DFT results

compound	space group	theory	remark	formation energy [eV/atom]	observed
Nb2Si4C5	R-3m	rVV10	-	-0.02	-
SnSi3Ge4	P-43m	DFT-PBE	-	0.09	-
orthorhombic MgSiN2	Pna21	DFT-PBEsol	-	-1.32	-
gamma′-AlPt3	-	PET-MAD-S 1.6 (machine-learned potential)	-	-0.73	AlPt3 (P4/mbm): formation enthalpy = -280 kJ/mol (quoted from the de Boer 1988 and Pretorius 1991 compilations)
Ni15Mo2Eu2	R-3m	PBE+U	-	-0.06	-
NiTiSi4	F222	SevenNet-l3i5 (machine-learned potential)	doubtful: it relaxed to a cell whose proportions differ from the given one's by over 8%	-0.28	-
CaGe2	Cmmm	revTPSS	-	-0.47	-
BaAlBO3F2	P-62c	DFT-r2SCAN	-	-3.45	-
B2AlN3	R3	DFT-PBE	-	-0.93	-
MgCdZnO3	P3m1	DFT-PBEsol	-	-1.73	-
Sn2SSe	Cm	revPBE+SOC	doubtful: it includes the strain energy of another functional's geometry	-0.34	-
PbHfCaSrO6	F-43m	DFT-r2SCAN	-	-2.71	-